Simulation summary

| compound | symmetry | case | theory | volume [Å³ per atom] | experiment |
|---|---|---|---|---|---|
| NiPd2PtSi4 | Pm | (001) biaxial strain, ε = -0.8% | PW91 | 14.5 | - |
| VTiSi4 | Amm2 | (010) biaxial strain, ε = -1.2% | PET-OMat-S (machine-learned potential) | 13.5 | - |
| AlSb | I-4m2 | - | PET-OMAD-S (machine-learned potential) | 22.6 | AlSb (F-43m): volume 28.86 Å³/atom (diffraction) |
| ordered In0.5Ga0.5N | Pmc2_1 | uniaxial [001] strain of -1% | GGA-PBE | 13.7 | - |
| InBPAs | P3m1 | - | DFT-LDA | 18.5 | - |
| Cs4As3Cl3 | Cm | - | GGA-PBEsol | 40.3 | - |
| ordered GeSe0.8Te0.2 | C2/m | - | LAK | 25.8 | - |
| rock-salt TiN | Fm-3m | +2.25% biaxial strain in the (001) plane | MEAM (force field) | 9.9 | unstrained TiN (Fm-3m): volume 9.49 Å³/atom (diffraction) |
| ordered Sn0.6Ge0.4 | P4/mbm | - | DFT-LDA | 22.9 | - |
| monoclinic VAg3O4 | - | (001) biaxial strain, ε = +3% | r²SCAN | 14.9 | unstrained VAg3O4 (C2/c): volume 14.58 Å³/atom (100 K, diffraction) |
| fluorite-type BiO2 | - | - | r2SCAN+rVV10 | 13.4 | BiO2 (P21/m): volume 23.80 Å³/atom (298 K, diffraction) |
| RuSrO3 | I4/mcm | (001) biaxial strain, ε = -0.75% | PET-OMat-S (machine-learned potential) | 12.3 | unstrained RuSrO3 (Pnma): volume 12.08 Å³/atom (diffraction) |
| ZrSi3C2Ge2 | P3m1 | - | r²SCAN | 15.2 | - |
| Bi2NiZn | P-3m1 | - | GGA-PBE | 22.4 | - |
| CuGeO2 | C2/m | at p = 3 GPa | DFT-LDA | 10.2 | - |
| ordered Hf0.5Ti0.5O2 | Pc | - | SevenNet-0 (machine-learned potential) | 11.0 | - |
| SnSeS | P1 | (001) biaxial strain, ε = +1% | PBE+D3(BJ) | 24.3 | - |
| PbSi11 | P3m1 | - | GGA-PBEsol | 21.3 | - |
| PbGe | F-43m | - | rSCAN | 32.2 | - |
| NaSb | F-43m | - | PET-OMat-S (machine-learned potential) | 46.7 | NaSb (P21/c): volume 29.80 Å³/atom (diffraction) |
| Sr4GeSeTe4 | R3m | - | PW91 | 34.4 | - |
| Sn3GeO8 | Cmmm | - | GGA-PBEsol | 11.5 | - |
| GeSi3O8 | C2 | +1.6% uniaxial strain along [010] | GGA-PBEsol | 14.8 | - |
| BiCuF4 | Cmmm | - | GGA-PBE | 16.2 | - |